First-principles data

TaBe$_4$NaO$_7$ (P6$_3$mc, no. 186) was studied in r2SCAN, where its energy gain upon hole self-trapping equals 0.72 eV and its self-trapped hole level depth equals 2.09 eV.
Within r2SCAN, Mg11Ga18S36 (P1) is found to have a self-trapped hole level depth of 2.16 eV.
Within r2SCAN+rVV10, a (10$\bar{1}$1) slab of Cu$_3$P (P6$_3$/mmc, no. 194) is found to have a workfunction of 4.82 eV. As measured, Cu3P (P63cm) has a work function of 5.2 eV (photoelectron yield spectroscopy).
Pt2Al3 (P-3m1) was studied in r2SCAN, where its theoretical density equals 9.82 g/cc, its decomposition energy ΔE$_d$ (compound minus competing phases) equals -59 meV/atom, its atomisation energy per atom equals 5.51 eV/atom and its D(E$_F$) equals 0.17 per eV per atom. Experiment gives Pt2Al3 (phase not stated) a density of 9.862 g/cm³ (phase stable below 1794 K, X-ray).